Simulation summary

| Compound | Symmetry | System | Theory | Remark | Highest optical phonon frequency at Γ [cm-1] | experiment |
|---|---|---|---|---|---|---|
| Al1 In5 P6 | P3m1 | - | PBE | without LO-TO splitting | 423 | - |
| TiW | Cmmm | -3% uniaxial strain along [010] | EAM (force field) | without LO-TO splitting | 285 | - |
| ordered Mg0.5Zn0.5Se | R3m | under biaxial strain of +0.75% in the (0001) plane | PET-MAD-S 1.6 (machine-learned potential) | without LO-TO splitting | 299 | - |
| Mg2HgSeTe2 | I-4m2 | +3.6% biaxial strain in the (001) plane, other dimensions held | PET-MAD-S 1.6 (machine-learned potential) | without LO-TO splitting | 264 | - |
| rock salt silver chloride | Fm-3m | +3% (110) biaxial strain, out-of-plane dimension fixed | PBE | without LO-TO splitting | 73 | unstrained AgCl (Fm-3m): highest zone-centre phonon 105 cm⁻¹ (290 K, far-infrared reflection) |
| ordered Sn0.5Ge0.5C7 | P-4m2 | under biaxial strain of -0.5% in the (001) plane | PBE | without LO-TO splitting | 1194 | - |
| As1 B4 N3 | P-43m | - | LDA | without LO-TO splitting | 1155 | - |
| tungstenite (tungsten disulfide) | P6_3/mmc | - | LDA | without LO-TO splitting | 441 | highest zone-centre phonon 438.3 cm⁻¹ (powder, 300 K, infrared reflectance) |